Computed values

## tetragonal RbCa4P2As (P4/mmm, No. 123)
DFT-HSE06 results
theoretical smallest direct gap: 1.429 eV

## trigonal scandium gallium oxide (Sc3GaO6) (P-3m1, No. 164), using the Sc3InO6 cell parameters
DFT-HSE06 results
theoretical smallest direct gap: 3.599 eV

## beta-selenium dioxide (Pmc21, No. 26), biaxially strained by -0.8% in the (001) plane
r²SCAN+D3(BJ) results
theoretical smallest direct gap: 4.443 eV

## orthorhombic barium tungsten oxide (Ba2WO5) (Pnma, No. 62), uniaxially strained by +2.4% along [100]
DFT-HSE06 results
theoretical smallest direct gap: 4.348 eV
measured: unstrained Ba2WO5 (Pnma): band gap 3.9 eV (powder, UV-vis diffuse reflectance)

## monoclinic aluminum niobate
B3PW91 results
theoretical smallest direct gap: 5.645 eV

## MgZnHg2SeTe3 (Pmm2)
DFT-r2SCAN results
theoretical smallest direct gap: 0.547 eV

## monoclinic AgBSe2 (Cc, No. 9), at 4 GPa
GW (G0W0@r²SCAN) results
theoretical smallest direct gap: 1.774 eV

## tetragonal Rb2CsTeH (P4/mmm, No. 123)
DFT-r2SCAN results
theoretical smallest direct gap: 2.904 eV